Compound, Symmetry, Case, Theory, Remark, Calculated band-gap energy [eV], measured
monoclinic In2RbKAs2O, No. 8, -, HSE06, -, 1.46, -
rhombohedral RhNiF6, No. 148, keeping the ZnRhF6 lattice, r2SCAN+rVV10, -, 0.27, -
rhombohedral CrY2N, No. 166, under biaxial strain of -1.5% in the (0001) plane, HSE12s, -, 0.00, -
wurtzite MgO, -, -, HSE06, -, 5.18, MgO (Fm-3m): band gap = 7.8 eV
Ruddlesden-Popper Ba2ZrO4, I4/mmm, +2.25% shear strain between [110] and [001], GLLB-SC, -, 5.93, -
CoSb2-type IrN2, -, "ε = +2.4% along [010], all other strain components zero", rVV10, -, 0.48, -
rhombohedral AlIn4As4Sb, No. 160, under +0.75% shear between [1-100] and [11-20], GW (G₀W₀@r2SCAN), doubtful: the result may have an error that comes from the set-up or the analysis, 0.52, -
Ba2SrPbPt2O6, Cm, "+1.6% biaxial strain in the (010) plane, other dimensions held", HSE06, -, 1.91, -